{"compound": "Ag3PSe4", "space_group": "I-42m", "method": "r2SCAN+rVV10", "volume [Å³ per atom]": 24.7}
{"compound": "CsCu3SeS2", "space_group": "P42/mmc", "method": "r2SCAN", "volume [Å³ per atom]": 20.7}
{"compound": "Ti3Ru3AsP2", "space_group": "P3", "method": "r2SCAN", "volume [Å³ per atom]": 14.1}
{"compound": "Zr3Te4Se2", "space_group": "C2/m", "method": "r2SCAN+D4", "volume [Å³ per atom]": 30.1}
{"compound": "VRuRh6Ir", "space_group": "Cmmm", "method": "r2SCAN", "volume [Å³ per atom]": 13.6}
{"compound": "LiAg2Sb", "space_group": "Fm-3m", "method": "r2SCAN", "volume [Å³ per atom]": 19.0}
{"compound": "LuAuSi", "space_group": "F-43m", "method": "r2SCAN", "volume [Å³ per atom]": 21.1, "lab value": "LuAuSi (P-6m2): volume = 18.79 Å³/atom (diffraction)"}
{"compound": "Mg4Pd3CuGeSb3", "space_group": "R3m", "method": "r2SCAN+rVV10", "volume [Å³ per atom]": 19.7}
{"compound": "Bi2FeTa3O12", "space_group": "Pc", "method": "r2SCAN+U", "volume [Å³ per atom]": 12.7}
{"compound": "Hg(IO3)2", "space_group": "P3", "method": "r2SCAN+rVV10", "volume [Å³ per atom]": 14.6, "lab value": "Hg(IO3)2 (P21): volume = 15.72 Å³/atom (diffraction)"}
{"compound": "IrCuAl3", "space_group": "P3m1", "method": "r2SCAN", "volume [Å³ per atom]": 15.2}
{"compound": "ZnIn2Se3", "space_group": "R3m", "method": "r2SCAN", "volume [Å³ per atom]": 28.2}
{"compound": "Hf27N26", "space_group": "Fm-3m", "method": "r2SCAN", "volume [Å³ per atom]": 11.8}
{"compound": "Lu7ThV5Re2OsB32", "space_group": "Pm", "method": "r2SCAN", "volume [Å³ per atom]": 9.9}
{"compound": "Lu2CrTh3O12", "space_group": "P-42m", "method": "r2SCAN", "volume [Å³ per atom]": 13.7}
{"compound": "CdTa2O6", "space_group": "Pnma", "method": "r2SCAN", "volume [Å³ per atom]": 12.3}
{"compound": "BeAl2GeO6", "space_group": "Pnma", "method": "r2SCAN", "volume [Å³ per atom]": 8.5}
{"compound": "rhombohedral KNbO3", "space_group": "R3m", "method": "r2SCAN", "volume [Å³ per atom]": 13.0, "lab value": "KNbO3 (P4mm): volume = 12.98 Å³/atom (diffraction)"}
{"compound": "SrNb3O8", "space_group": "Amm2", "method": "r2SCAN", "volume [Å³ per atom]": 13.6}
{"compound": "TaNb5AlSn", "space_group": "Pmm2", "method": "r2SCAN", "volume [Å³ per atom]": 18.0}
{"compound": "OsPt7BeSi3", "space_group": "R3m", "method": "r2SCAN", "volume [Å³ per atom]": 14.9}
{"compound": "SnS", "space_group": "Pca2_1", "method": "r2SCAN+rVV10", "volume [Å³ per atom]": 27.0, "lab value": "SnS (Pnma): volume = 24.54 Å³/atom (diffraction)"}
{"compound": "ordered K1.5Na0.5MgSiO4", "space_group": "Pca2_1", "method": "r2SCAN+rVV10", "volume [Å³ per atom]": 13.9}
{"compound": "Cu2HgZn2", "space_group": "I4/mmm", "method": "r2SCAN+rVV10", "volume [Å³ per atom]": 14.0}